First-principles data

Crystal  Symmetry  System  Theory  Remark  Calculated band gap Eg [eV]  experimental value
monoclinic Al2GaIn2As5  Cm, no. 8  (010) surface, 6.2 Å thick  HSE06@PBE  -  0.9  -
Mn2CoNi  Pmmm  -  PW91  -  0.0  -
monoclinic In3Al2P3Sb2  Cm, no. 8  -  PBEsol  -  0.5  -
Ge2Si  Cmcm  (001) surface, 9.9 Å film, hydrogen-capped  HSE06@PBE  -  1.1  -
monoclinic SnGeCSi9  Cm, no. 8  -  r2SCAN+rVV10  -  0.0  -
β-Ge3N4  P63/m  (0001) surface, 7.8 Å film  PBE  -  0.7  -
orthorhombic In4Pd  Ccce, no. 68  -  WC  -  0.0  -
rhombohedral MgLi2C2O6  R-3, no. 148  -  PBE  -  4.6  -
cubic FeSr2H6  Fm-3m, no. 225  (111) surface, 4.3 Å thick  HSE06  doubtful  2.6  -
trigonal Zn2SrN2  P-3m1, no. 164  (11-20) surface, 7.1 Å thick  r2SCAN  -  0.6  bulk Zn2SrN2 (P-3m1): band gap = 1.6 eV (powder)
Hf3ZrMn8  P3m1  -  r2SCAN  -  0.0  -
orthorhombic Hf2SnBaO6  Pmm2, no. 25  -  PBE0@PBE  -  5.0  -
rock-salt ZnO  -  (001) surface, 4.3 Å thick  HSE06@PBE  -  2.5  bulk ZnO (hexagonal): band gap = 3.2 eV (300 K, direct)
wurtzite GaAs  -  (10-10) surface, 10.4 Å thick  HSE06@PBE  -  1.6  bulk GaAs (zincblende, F-43m): band gap = 1.4 eV
InBP2  P3m1  (11-20) surface, 3.7 Å film  WC  -  0.9  -
Zr2Te3Se  -  sheet  PBEsol  -  0.0  -
trigonal AlGaAsSb  P3m1, no. 156  (11-20) surface, 4.2 Å thick  HSE06  -  2.3  -
orthorhombic HfSiTe4  Cmc21, no. 36  (110) surface, 11.4 Å thick  HSE06  -  0.9  -
alpha-PtO2  P-3m1, no. 164  two-dimensional crystal, 1L  HSE06@PBE  -  3.3  PtO2 (P-3m1): band gap = 1.8 eV (nanostructure, quoted from Jin et al.)
Sb4S3Te3  Cm  sheet, 2 layers  PBE+D3(BJ)  -  0.3  -
tetragonal Sn2CuAgNi4  P4/mmm, no. 123  -  LDA  -  0.0  -
alpha-quartz GeO2  P3221, no. 154  (0001) surface, 7.6 Å thick  r2SCAN  -  3.5  bulk GeO2 (hexagonal, quartz type, P3121): band gap = 6.6 eV
orthorhombic MoWTe4  Pmma, no. 51  -  PBEsol  -  0.7  -
orthorhombic BAl2P2As  Imm2, no. 44  (100) surface, 7.3 Å thick  SCAN  -  1.2  -